Simulation summary

fluorite-type SnO2 by PBE (remark: without LO-TO splitting) -> highest Γ-point phonon frequency 495 1/cm; vs measured: SnO2 (rutile, P42/mnm): highest zone-centre phonon = 779.5 cm⁻¹ (powder, 80 K, Raman spectroscopy)
TiSSe, sheet, +2% biaxial strain in its plane by PET-OMat-S (machine-learned potential) (remark: without LO-TO splitting) -> highest Γ-point phonon frequency 341 1/cm
cubic ZrBaO3, ε_biax = +1% in the (111) plane by PBE (remark: without LO-TO splitting) -> highest Γ-point phonon frequency 464 1/cm; vs measured: unstrained ZrBaO3 (cubic perovskite, Pm-3m): highest zone-centre phonon = 516 cm⁻¹ (single crystal, infrared reflectivity with Kramers-Kronig analysis)
wurtzite ZnSe, ε_biax = +1.2% in the (10-10) plane by PBEsol+D3 (remark: without LO-TO splitting) -> highest Γ-point phonon frequency 236 1/cm; vs measured: unstrained ZnSe (zincblende, F-43m): highest zone-centre phonon = 207 cm⁻¹ (Raman scattering)
trigonal LaYO3 (lanthanum yttrium oxide) in P3m1, +2.4% [1-100] uniaxial strain, lateral dimensions fixed by PBE (remark: without LO-TO splitting) -> highest Γ-point phonon frequency 474 1/cm
rutile GeO2 in P42/mnm, +2.25% biaxial strain in the (110) plane by rigid-ion Morse (force field) (remark: without LO-TO splitting) -> highest Γ-point phonon frequency 942 1/cm; vs measured: unstrained GeO2 (rutile, P42/mnm): highest zone-centre phonon = 870 cm⁻¹ (B2g Raman)
tetragonal CuI, +2% [110] uniaxial strain, lateral dimensions fixed by r2SCAN+rVV10 (remark: without LO-TO splitting) -> highest Γ-point phonon frequency 144 1/cm; vs measured: unstrained CuI (zinc blende (gamma), F-43m): highest zone-centre phonon = 133.3 cm⁻¹ (single crystal, 10 K, first-order Raman scattering)
CrSi2 in P6422, -0.75% biaxial strain in the (0001) plane by PBEsol (remark: without LO-TO splitting) -> highest Γ-point phonon frequency 488 1/cm; vs measured: CrSi2 (P6222): highest zone-centre phonon = 456 cm⁻¹ (the highest Raman-active mode, at 295 K, by Raman spectroscopy, on a single crystal)
trigonal PtS2 (platinum sulfide) in P-3m1, (0001) in-plane biaxial strain of +2%, no out-of-plane cell relaxation by PBE+D3(BJ) (remark: without LO-TO splitting) -> highest Γ-point phonon frequency 319 1/cm; vs measured: PtS2 (P-3m1): highest zone-centre phonon = 343 cm⁻¹ (film, Raman)
trigonal WTeSO9 in P3m1 by PET-MAD-S 1.6 (machine-learned potential) (remark: without LO-TO splitting) -> highest Γ-point phonon frequency 1055 1/cm
orthorhombic In3AsSb2 in Imm2, at a pressure of 4 GPa by vdW-DF-C09 (remark: without LO-TO splitting) -> highest Γ-point phonon frequency 234 1/cm
tetragonal Pb2ZrTiO6 (lead zirconium titanium oxide) in P4mm by PBE (remark: without LO-TO splitting) -> highest Γ-point phonon frequency 794 1/cm
rhombohedral AgLi6BiO6 (silver lithium bismuth oxide) in R-3m by MACE-MPA-0 (machine-learned potential) (remark: without LO-TO splitting) -> highest Γ-point phonon frequency 579 1/cm
tetragonal AlInPSb in P-4m2 by WC (remark: without LO-TO splitting) -> highest Γ-point phonon frequency 376 1/cm
PbZnSeTe in R3m by PBE (remark: without LO-TO splitting) -> highest Γ-point phonon frequency 176 1/cm
rhombohedral ZnHgSeTe in R3m, with the lattice vectors of CdZnSeTe by LDA (remark: without LO-TO splitting) -> highest Γ-point phonon frequency 220 1/cm
cubic Ba-Nb-Pt compound BaNbPt4 in F-43m by PET-OMat-S (machine-learned potential) (remark: without LO-TO splitting) -> highest Γ-point phonon frequency 202 1/cm
tetragonal InAl2N3 (indium aluminum nitride) in I-4m2, with the lattice vectors of GaAl2N3 by PBEsol (remark: without LO-TO splitting) -> highest Γ-point phonon frequency 802 1/cm
trigonal Nb2MoCN2 in P3m1 by PET-OMAD-S (machine-learned potential) (remark: without LO-TO splitting) -> highest Γ-point phonon frequency 662 1/cm
tetragonal KScSn2O6 (potassium scandium tin oxide) in P4/mmm by PBEsol (remark: without LO-TO splitting) -> highest Γ-point phonon frequency 819 1/cm
tetragonal LaYSc2O6 (lanthanum yttrium scandium oxide) in I-42m by MACE-MPA-0 (machine-learned potential) (remark: without LO-TO splitting) -> highest Γ-point phonon frequency 746 1/cm
fluorite-type CoSi2, ε_biax = +1.6% in the (001) plane by LDA (remark: without LO-TO splitting) -> highest Γ-point phonon frequency 363 1/cm
HgZn2SeTe2 in P3m1, +4.5% biaxial strain in the (10-10) plane by r2SCAN (remark: without LO-TO splitting) -> highest Γ-point phonon frequency 191 1/cm
trigonal PtNi3TiSi (platinum nickel titanium silicide) in P3m1 by SevenNet-l3i5 (machine-learned potential) (remark: without LO-TO splitting) -> highest Γ-point phonon frequency 384 1/cm